First-principles data

Within r2SCAN+rVV10, ordered K0.5Li0.5NbSe2 [P-3m1] is found to have a K_0 of 71 GPa. GeSb2O5 [Cmc2_1] was studied in r2SCAN+rVV10, where its K_0 equals 57 GPa. Pb2NiWO6 [Pnma] was studied in r2SCAN+U, where its K_0 equals 111 GPa. MnNi2S3 [P-3m1] was studied in DFT-r2SCAN, where its K_0 equals 100 GPa. Within DFT-r2SCAN, PtSrO2 [Pmmm] is found to have a K_0 of 121 GPa. Within DFT-r2SCAN, Cu3Ti-type SnCu3 is found to have a K_0 of 124 GPa. Experimentally, it has a bulk modulus of 113.8 GPa (ultrasonic pulse-echo). wadsleyite (magnesium orthosilicate) [Imma] was studied in DFT-r2SCAN, where its K_0 equals 172 GPa. As measured, Mg2SiO4 (Imma) has a bulk modulus of 174 GPa (beta). Within r2SCAN+rVV10, AlBeCdCuTe4 [I-4] is found to have a K_0 of 55 GPa. HfZr3O8 [I-42m] was studied in DFT-r2SCAN, where its K_0 equals 190 GPa. Within DFT-r2SCAN, Bi2Pd2TiCa [I-42d] is found to have a K_0 of 85 GPa. Within DFT-r2SCAN, Ga2Rh3La [P6/mmm] is found to have a K_0 of 152 GPa. Within r2SCAN+D4, CdSiTe3 [P-31m] is found to have a K_0 of 23 GPa.